First-principles data

When orthorhombic Sn3Rh3Zr3Li2Na (Imm2, orthorhombic) is calculated with HSE06 hybrid DFT, the mean atomic volume is 17 Å³ per atom.

Measurements on unstrained In0.5Ga0.5As (alloy, F-43m) find a thermal conductivity of 0.05 W/(cm K) (polycrystal, lattice part, minimum of the alloy series). When CuAu-I ordered InGaAs2 (P-4m2) (+2% uniaxial strain along [001]) is calculated with PET-OMat-S+D3(BJ) (machine-learned potential), the lowest optical phonon frequency at Γ (imaginary shown as negative) is 49.78 cm⁻¹, the mean κ_lat (T = 300 K) is 16.54 W/(m·K), the phonon thermal conductivity perpendicular to the c-axis at 300 K is 16.71 W/(m·K), the c-axis lattice thermal conductivity at 300 K is 16.21 W/(m·K) and the isotropic average of the lattice thermal conductivity tensor at 300 K in the absence of isotopic disorder is 16.61 W/(m·K).

We ran N12 on monoclinic PbSi4GeC4 (Cm, monoclinic) and found that its mean atomic volume is 13 Å³ per atom.

We ran DFT (PBEsol) on monoclinic ZnCdMgSe2S (C2, monoclinic) and found that its bulk modulus K is 57 GPa.

We ran MACE-MPA-0+D3(BJ) (machine-learned potential) on tetragonal LiYO2 (I41/amd) (remark: doubtful: it relaxed to a cell whose proportions differ from the given one's by over 8%) and found that its formation energy is -3.1 eV atom⁻¹.

We ran BEEF-vdW on orthorhombic ScGeNO2 (Imma, orthorhombic) (remark: without LO-TO splitting) and found that its highest-frequency Γ mode without LO–TO splitting is 702 cm⁻¹.

We ran HSE06 hybrid DFT on K4Pd2S5O (Cm) and found that its mean atomic volume is 22 Å³ per atom.

When CrCuO2 (R-3m) at ambient pressure is measured, the ordered moment is 2.8 μB (single crystal, for Cr, 5 K, neutron diffraction). When orthorhombic CrCuO2 (Cmcm, orthorhombic) (at 4.5 GPa) is calculated with DFT-LDA, the maximum spin magnetic moment on a single atom is 2.774 μ_B.

We ran HSE12 on tetragonal In2AuLa3 (P4/mmm, tetragonal) and found that its lowest optical phonon frequency at Γ (imaginary shown as negative) is 49.68 cm⁻¹.

When trigonal SnPb2SSe2 (P-3m1, trigonal) (-1% biaxial strain in the (10-10) plane) is calculated with PET-MAD-S 1.6 (machine-learned potential), the lowest optical phonon frequency at Γ (imaginary shown as negative) is 35.81 cm⁻¹.

We ran r2SCAN meta-GGA on cubic Al2Y6O (Fm-3m, cubic) and found that its lattice parameter a is 9.565 Å, its density is 4.580 g/cm3 and its mean distance to the closest neighbouring atom is 2.589 Å.

When tetragonal Rh4TiAl3 (P4/mmm, tetragonal) is calculated with HSE06 hybrid DFT, the formation energy is -1.3 eV atom⁻¹.

When orthorhombic Bi2Sc4AsTe (Cmmm, orthorhombic) is calculated with r2SCAN meta-GGA, the mean atomic volume is 25 Å³ per atom.

We ran PET-OMat-S (machine-learned potential) on tetragonal Al2Ag4TiSc (P4/mmm, tetragonal) and found that its bulk modulus K is 102 GPa.

When trigonal Hg5CdS4Te2 (P3m1, trigonal) (+3% uniaxial strain along [11-20], other dimensions held) is calculated with PET-MAD-S 1.6+D3(BJ) (machine-learned potential), the lowest optical phonon frequency at Γ (imaginary shown as negative) is 14.91 cm⁻¹.

In the lab, unstrained CuGaSe2 (chalcopyrite, I-42d) shows a band gap of 1.67 eV. When chalcopyrite CuGaSe2 (I-42d) (+1% biaxial strain in the (100) plane, other dimensions held) is calculated with HISS, the computed Eg^dir is 1.889 eV, the E_strained − E_unstrained is 2.061 meV per atom and the average in-plane normal stress (+ tensile, − compressive) is 1.479 GPa.